First-principles data

SrCaAu2Zn2 (P-3m1) by r2SCAN -> calculated density 7.734 g/cm^3, mean nearest-neighbour (NN) spacing 2.833 Å, lattice constant a 4.525 Å, lattice parameter c 7.901 Å, average of the 3 shortest interatomic distances from the Zn site 2.612 Å
MoPt2-type VNi2 by r2SCAN+SOC -> density of states N(E) averaged over approximately EF ± 0.2 eV 0.823 states/eV per atom
LaYGa2Si2 (P-3m1) by PET-OMat-S (machine-learned potential) -> formation enthalpy -0.67 eV atom⁻¹
BaPd2Ge (R-3m) by r2SCAN -> formation enthalpy -0.68 eV atom⁻¹
Li2YInSeS3 (Pm) by PET-OMat-S+D3(BJ) (machine-learned potential) -> bulk elastic modulus 53 GPa
Hf2InN (R3m) by PET-OMat-S (machine-learned potential) -> elastic Debye temperature θD 336.9 K
Na4BaSb2 (R-3m), in the unit cell of Na4BaAs2 by r2SCAN (remark: without LO-TO splitting) -> highest optical phonon frequency at Γ 252 cm⁻¹
LiNbO3-type zinc metagermanate (R3c), ε_[11-20] = -1%, uniaxial by PBEsol -> wavenumber of the lowest-lying optical phonon at the Brillouin zone centre (negative if imaginary) 123.9 cm⁻¹, ⟨ε∞⟩ 4.822, n_avg (long-wavelength limit, mean over directions) 2.196
Ba3ZnO4 (Cmmm) by WC -> calculated band gap Eg 1.19 eV
ordered In0.8Al0.2Sb (Imm2) by LDA (remark: doubtful: the gap is so narrow that the bands may be crossed or inverted) -> calculated band gap Eg 0.03 eV
Ag2HgSiSe3Te (Cm), (001) biaxial strain, ε∥ = +1.5%, ε⊥ = 0 by r2SCAN+SOC -> calculated Eg (direct) 0.196 eV
Ti3MoGa2 (P4/mmm) by HSE06 (remark: doubtful: it includes the strain energy of another functional's geometry) -> formation enthalpy -0.43 eV atom⁻¹
La2CuSi (Amm2) by SevenNet-0 (machine-learned potential) -> bulk elastic modulus 54 GPa
NdFeSi3 (I4mm) by PBEsol+DMFT -> largest local d moment surviving at long times in the paramagnet 0.139 μ_B, largest instantaneous d-shell magnetic moment 1.613 μ_B, m*/m_band 1.172
FrCsAt2 (P4/mmm), +1.6% biaxial strain in the (001) plane by PBEsol -> E_strain 1.942 meV per atom, mean in-plane stress (negative in compression) 0.381 GPa
Y2NiZnC (P4/mmm) by r2SCAN -> ρλ along the c-axis 10.47 10⁻¹⁶ Ω m²
Ga4NAs2Sb (I-42m), under an applied pressure of 1 GPa by MACE-MPA-0 (machine-learned potential) -> atomic volume 21.0 Å^3/atom
MgGa2Ge (P4/mmm) by HSE06 -> wavenumber of the lowest-lying optical phonon at the Brillouin zone centre (negative if imaginary) -29.80 cm⁻¹
Sb2Te5 (Fdd2), in the unit cell of As2Te5 by r2SCAN (remark: doubtful: it relaxed to a cell whose proportions differ from the given one's by over 8%) -> ⟨ε∞⟩ 8.815, n_avg (long-wavelength limit, mean over directions) 2.969
Pt (platinum), under biaxial strain of +1.5% in the (111) plane by PET-OMAD-S (machine-learned potential) -> atomic volume 15.2 Å^3/atom; vs experiment: unstrained Pt (Fm-3m): volume 15.08 Å³/atom (diffraction)
SrCa2F6 (P-31m) by PET-MAD-S 1.6+D3(BJ) (machine-learned potential) -> bulk elastic modulus 56 GPa
Ba2Ag2S2Se (C2/m) by LDA -> formation enthalpy -1.34 eV atom⁻¹
TiIrCuGa (F-43m) by PBEsol -> density of states N(E) averaged over approximately EF ± 0.2 eV 0.827 states/eV per atom, average electron speed at the Fermi level 2.847 10⁵ m/s, polycrystalline shear modulus in the Voigt-Reuss-Hill approximation 33.86 GPa, Young's modulus E in the Hill approximation 96.09 GPa, elastic constant C11 203.8 GPa, elastic constant C12 194.1 GPa
BaPb3Se4 (Cmmm) by LDA -> atomic volume 29.2 Å^3/atom